First-principles data

Q: What does r2SCAN give for otavite (CdCO3) in R-3c?
A: The formation energy is -1.52 eV per atom.
In experiments on it, the formation enthalpy is -751.9 kJ/mol (hexagonal, 298 K).

Task: estimate the r2SCAN+D4 result for MgSO4 in Cmcm (remark: doubtful: it includes the strain energy of another functional's geometry).
Answer: formation energy -2.21 eV per atom
Measurements on it find a formation enthalpy of -1284.9 kJ/mol (298 K).

Task: estimate the PBEsol result for PtPdSi2 in Pmc21 (remark: doubtful: it includes the strain energy of another functional's geometry).
Answer: formation energy -0.68 eV per atom

Task: estimate the PBE result for Y2Sc2InN5 in C2/m.
Answer: formation energy -1.33 eV per atom

Q: What does PBEsol give for Nb4Zn2AgAl6Si3 in Pmm2?
A: The formation energy is -0.31 eV per atom.

Task: estimate the MS2 result for GeBiSbTe4 in R3m (remark: doubtful: it includes the strain energy of another functional's geometry).
Answer: formation energy -0.14 eV per atom

Q: What does PBE give for TiCo in R-3m?
A: The formation energy is -0.35 eV per atom.
In experiments on TiCo (Pm-3m), the formation enthalpy is -82.6 kJ/mol (298 K, direct synthesis calorimetry).

Q: What does PET-OMAD-S (machine-learned potential) give for TaTiHf4Nb2Si8 in Cmmm?
A: The formation energy is -0.47 eV per atom.

Q: What does LDA give for CuInHfO4 in Imma (remark: doubtful: a reported test of magnetic order or of stability may not show what is said of it)?
A: The formation energy is -2.34 eV per atom.

Task: estimate the r2SCAN result for Al6P2NAs3 in P31m.
Answer: formation energy -0.71 eV per atom

Task: estimate the PBEsol result for AuAlTe2 in P3m1.
Answer: formation energy -0.13 eV per atom

Q: What does WC give for strontium hydride in Fm-3m?
A: The formation energy is -0.55 eV per atom.
In the lab, SrH2 (Pnma) shows a formation enthalpy of -182.4 kJ/mol, or -0.6301 eV/atom (298 K).

Task: estimate the PBE+D3(BJ) result for a 2D form of WMoTe4 in Cm (1-layer).
Answer: formation energy -0.03 eV per atom

Q: What does RPBE give for Mg3ZnO4 in Cmmm (remark: doubtful: it includes the strain energy of another functional's geometry)?
A: The formation energy is -2.17 eV per atom.

Q: What does PET-OMat-S (machine-learned potential) give for Be3Ni in I4/mmm?
A: The formation energy is -0.31 eV per atom.

Q: What does PBEsol give for Pd2GeSi in P21?
A: The formation energy is -0.43 eV per atom.

Q: What does r2SCAN give for MoWMn2Co4P4 in Pm (remark: doubtful: it includes the strain energy of another functional's geometry)?
A: The formation energy is -0.55 eV per atom.

Task: estimate the MACE-MPA-0+D3(BJ) (machine-learned potential) result for a 2D form of monoclinic indium monoselenide in C2/m (1-layer).
Answer: formation energy -0.34 eV per atom

Task: estimate the PBEsol result for CuPt-ordered InGaSb2 (remark: doubtful: it includes the strain energy of another functional's geometry).
Answer: formation energy -0.08 eV per atom

Task: estimate the PBE result for H2NiSO5 in C2/c.
Answer: formation energy -1.14 eV per atom

Q: What does PBE give for zinc germanium nitride in P21/c?
A: The formation energy is -0.09 eV per atom.

Q: What does rev-vdW-DF2 give for a 2D form of HfZrTaSe6 in P312 (1-layer) (remark: doubtful: it includes the strain energy of another functional's geometry)?
A: The formation energy is -1.06 eV per atom.

Q: What does rev-vdW-DF2 give for MoW3S12 in P4?
A: The formation energy is -0.42 eV per atom.

Q: What does PBE give for W3Si2Ge4 in Fmm2?
A: The formation energy is -0.05 eV per atom.